First-principles data

Task: estimate the r²SCAN result for an In2Al2AsSb3(0 1 0) slab (space group #1) (11.0 Å thick).
Answer: ionization energy 4.96 eV

Task: estimate the TASK result for the (11-20) surface of Hf3N4 (space group R-3m) (8.5 Å film).
Answer: ionization energy 2.78 eV

Q: What does r2SCAN+rVV10 give for a sheet of GeBi2Se4 (space group #166) (1L)?
A: The ionization energy is 5.87 eV.

Task: estimate the TM result for a MgCdSeTe(0 1 0) slab (space group #9) (17.6 Å thick).
Answer: ionization energy 5.78 eV

Task: estimate the DFT-LDA result for a sheet of CdI2 (space group #164) (2-layer slab).
Answer: ionization energy 6.53 eV

Experimentally, CdSe (P63mc) has an ionisation energy of 6.6 eV (photoemission threshold).
Q: What does GGA-PBEsol give for a CdSe(1 0 0) slab (space group #59) (6.5 Å thick)?
A: The ionization energy is 5.78 eV.

Task: estimate the AM05 result for the (11-20) surface of KCaSbI6 (space group P312) (11.8 Å film).
Answer: ionization energy 5.93 eV

Q: What does HISS give for a SrCuSF(1 0 0) slab (space group #129) (13.6 Å thick)?
A: The ionization energy is 4.75 eV.

Q: What does r2SCAN+D3(BJ) give for an InAl3PAs3(11-20) slab (space group #156) (10.1 Å thick)?
A: The ionization energy is 5.49 eV.

Task: estimate the TM result for a SnSi6C(0 1 0) slab (space group #8) (5.5 Å thick).
Answer: ionization energy 4.91 eV

Task: estimate the r²SCAN result for a ZrMoO4(1 1 0) slab (space group #141) (3.5 Å thick).
Answer: ionization energy 3.73 eV

Task: estimate the AM05 result for a Mg2Cd3S3Se2(1 0 0) slab (space group #44) (4.2 Å thick).
Answer: ionization energy 5.79 eV

Q: What does HSE give for a VSiO3(0 0 1) slab (space group #15) (9.9 Å thick) (remark: not the ground state)?
A: The ionization energy is 4.41 eV.

Q: What does r2SCAN+D3(BJ) give for a sheet of ZrSn2S4Se2 (space group #12) (2-layer slab)?
A: The ionization energy is 6.61 eV.

Q: What does HSE give for a NaRhS2(11-20) slab (space group #164) (10.8 Å thick)?
A: The ionization energy is 5.34 eV.

Task: estimate the r²SCAN result for a Ba2AuP(11-20) slab (space group #160) (6.8 Å thick).
Answer: ionization energy 3.02 eV